Computed values

BeMg3Te3S in Cm; PET-OMat-S (machine-learned potential) (remark: without LO-TO splitting); highest-frequency Γ mode without LO–TO splitting: 474 1/cm
Ag2SiTeO6 in R3; SevenNet-0 (machine-learned potential) (remark: without LO-TO splitting); highest-frequency Γ mode without LO–TO splitting: 654 1/cm
YZrAu2Ge2 in P3m1; MACE-MPA-0 (machine-learned potential) (remark: without LO-TO splitting); highest-frequency Γ mode without LO–TO splitting: 197 1/cm
ZrCl4 in I-42m; rVV10 (remark: without LO-TO splitting); highest-frequency Γ mode without LO–TO splitting: 391 1/cm
Cs3RbNa2As2 in P3m1; PET-OMAD-S (machine-learned potential) (remark: without LO-TO splitting); highest-frequency Γ mode without LO–TO splitting: 147 1/cm
BaSrHgSb2 in Cmc21; MACE-MPA-0 (machine-learned potential) (remark: without LO-TO splitting); highest-frequency Γ mode without LO–TO splitting: 137 1/cm
ScZnNiIn in F-43m; optPBE-vdW (remark: without LO-TO splitting); highest-frequency Γ mode without LO–TO splitting: 220 1/cm
Pd2PtAu in P4/mmm, in the Pd2CoAu lattice; DFT-PBEsol (remark: without LO-TO splitting); highest-frequency Γ mode without LO–TO splitting: 242 1/cm
ScAs3Se6 in R3m; r2SCAN+D3(BJ) (remark: without LO-TO splitting); highest-frequency Γ mode without LO–TO splitting: 302 1/cm
GaAlSSe2 in Cc, -1.5% (001) biaxial strain; DFT-HSE06 (remark: without LO-TO splitting); highest-frequency Γ mode without LO–TO splitting: 488 1/cm
ZnAl2SnAs4 in I-42m; DFT (LDA) (remark: without LO-TO splitting); highest-frequency Γ mode without LO–TO splitting: 365 1/cm
WGe2 in I4/mmm, +2% (001) biaxial strain; vdW-DF (remark: without LO-TO splitting); highest-frequency Γ mode without LO–TO splitting: 254 1/cm
MgTiO3 in Pnma, in the MgSiO3 lattice; MACE-MPA-0 (machine-learned potential) (remark: without LO-TO splitting); highest-frequency Γ mode without LO–TO splitting: 949 1/cm [observed: unstrained MgTiO3 (R-3): highest zone-centre phonon 714 cm⁻¹ (powder, 293 K, Raman spectroscopy)]
TiW2O8 in C2/m; rVV10 (remark: without LO-TO splitting); highest-frequency Γ mode without LO–TO splitting: 976 1/cm
RbK4CuSb2 in R-3m; PBEsol+D3 (remark: without LO-TO splitting); highest-frequency Γ mode without LO–TO splitting: 255 1/cm
CsKCaBrI3 in Imm2, in the CsRbCaBrI3 lattice; DFT-r2SCAN (remark: without LO-TO splitting); highest-frequency Γ mode without LO–TO splitting: 214 1/cm
Sr2RuAlO6 in Fm-3m, +1.5% (001) biaxial strain, out-of-plane dimension fixed; DFT-HSE06 (remark: not the ground state; without LO-TO splitting); highest-frequency Γ mode without LO–TO splitting: 808 1/cm
Ca2MgRh2 in Immm; DFT-PBEsol (remark: without LO-TO splitting); highest-frequency Γ mode without LO–TO splitting: 309 1/cm
RaNiBr6 in R-3m, in the RaPdBr6 lattice; PET-MAD-S 1.6 (machine-learned potential) (remark: without LO-TO splitting); highest-frequency Γ mode without LO–TO splitting: 254 1/cm
YCu4Zn2 in I4/mmm; DFT-r2SCAN (remark: without LO-TO splitting); highest-frequency Γ mode without LO–TO splitting: 270 1/cm
Zr4Fe2Pd2Bi3Sb in C2, in the Zr4Fe2Ni2Bi3Sb lattice; DFT-PBEsol (remark: without LO-TO splitting); highest-frequency Γ mode without LO–TO splitting: 268 1/cm
Ag4SiGeS6 in Cm; PET-OMat-S (machine-learned potential) (remark: without LO-TO splitting); highest-frequency Γ mode without LO–TO splitting: 532 1/cm
RbSrCaO6I in R3, at 5 GPa; DFT-r2SCAN (remark: without LO-TO splitting); highest-frequency Γ mode without LO–TO splitting: 754 1/cm
Mg2LaAs2 in P-3m1; DFT-r2SCAN (remark: without LO-TO splitting); highest-frequency Γ mode without LO–TO splitting: 276 1/cm